Calculated properties

formula, space group, case, lab value, method, remark, result
MgB₂HfO₆, "R3̄, no. 148", -, -, PBE, -, computed energy band gap 5.08 eV
SbAl₅PAs₅, "Cm, no. 8", -, -, MACE-MPA-0 (machine-learned potential), without LO-TO splitting, ω_max(Γ) 413 cm-1
Hf₂ZrTiO₈, "P4̄2m, no. 111", "biaxial ε∥ = +2.4%, (001) plane", -, HSEsol, -, computed energy band gap 4.97 eV
WCrO₆, "P4/mmm, no. 123", at 3 GPa, -, PBEsol, -, cell volume per atom 12.6 Å^3/atom
ordered Ge₀.₂₅Si₀.₇₅, "Pmc2₁, no. 26", -, -, GFN1-xTB (tight binding), -, cell volume per atom 22.6 Å^3/atom
W₂MoSi₆, "C2/m, no. 12", "biaxial ε∥ = +1%, (010) plane", -, r2SCAN, without LO-TO splitting, ω_max(Γ) 437 cm-1
zinc-blende aluminum nitride, -, -, "AlN (F-43m): highest zone-centre phonon 646 cm⁻¹ (film, infrared spectroscopic ellipsometry)", PBE, without LO-TO splitting, ω_max(Γ) 636 cm-1
CsCl-type CsBr, Pm-3m, -, "Poisson's ratio 0.262 (CsCl type, single crystal, 298 K, Hill average of single-crystal constants, ultrasonic pulse), longitudinal speed of sound 2.491 km/s (CsCl type, single crystal, 286 K, Hill average of single-crystal constants, ultrasonic pulse), transverse speed of sound 1.408 km/s (CsCl type, single crystal, 298 K, Hill average of single-crystal constants, ultrasonic pulse), Debye temperature 130 K (CsCl type, calorimetric)", PBEsol, -, isotropic Poisson ratio (VRH) 0.250; aggregate compressional wave velocity VP 2.484 km/s; aggregate shear-wave velocity VS 1.434 km/s; elastic-constant Debye temperature TD 140.8 K
ordered In₀.₅Ga₀.₅Sb, "P3m1, no. 156", "biaxial ε∥ = +2%, (0001) plane", -, CHGNet 0.3.0 (machine-learned potential), -, minimum optical phonon frequency ω_min at the Γ point (imaginary modes negative) 29.64 cm-1
Au₂Bi, "P6₃/mmc, no. 194", at 1 GPa, -, WC, -, electronic density of states near the Fermi level (within about 0.2 eV) 0.365 states/eV per atom
CoPtNi, P3m1, -, -, PBEsol, -, net spin moment 0.92 Bohr magnetons per atom
MgSnO₃ (magnesium metastannate), "P4mm, no. 99", -, -, PBEsol+U, -, cell volume per atom 13.9 Å^3/atom
Al2AsSb, P3m1, -, -, PBE, -, cell volume per atom 26.8 Å^3/atom
TaSiC₂, "P6₃mc, no. 186", uniaxial strain ∥ [11̄00]: +4.5%, -, TPSS, -, computed energy band gap 0.00 eV
ordered W₀.₅Mo₀.₅Te₂, -, nanosheet, -, GLLB-SC, -, computed lowest direct bandgap 1.666 eV
Ni₂InSb, "Pmn2₁, no. 31", -, -, PBE, -, cell volume per atom 17.2 Å^3/atom
cubic CsSnBr3, Pm-3m, -1% uniaxial strain along [110], -, PET-OMat-S (machine-learned potential), without LO-TO splitting, ω_max(Γ) 54 cm-1
TiSiO₄ (titanium orthosilicate), "F4̄3m, no. 216", -, -, GW (G0W0 from PBE), -, computed lowest direct bandgap 7.177 eV
CaZnO₂, "R3̄m, no. 166", ordered R3m structure with 50% unlike-atom pairs, -, r2SCAN, -, length of lattice vector a 3.228 Å; unit-cell parameter c 30.70 Å; crystal density 4.944 g/cc; mean nearest-neighbour (NN) spacing 2.231 Å
rhombohedral perovskite LAO, -, "biaxial ε∥ = +3%, (112̄0) plane", -, LDA, -, hole effective mass (harmonic mean over directions) 1.318 mₑ; strain energy per atom 22.35 meV per atom; average in-plane stress (tensile positive) 11.56 GPa
face-centered cubic molybdenum, -, -, Mo (Im-3m): volume 15.58 Å³/atom (diffraction), EAM (force field), -, cell volume per atom 17.5 Å^3/atom
Pb3Hf2TiO9, Pm, -, -, MACE-MPA-0+D3(BJ) (machine-learned potential), without LO-TO splitting, ω_max(Γ) 759 cm-1
MgZn₅O₆, "P3m1, no. 156", "biaxial ε∥ = -1%, (0001) plane", -, PBE, -, hole effective mass (harmonic mean over directions) 0.681 mₑ
Hg₄SnSe₄Te, "R3m, no. 160", -, -, LDA, doubtful, electronic density of states near the Fermi level (within about 0.2 eV) 0.334 states/eV per atom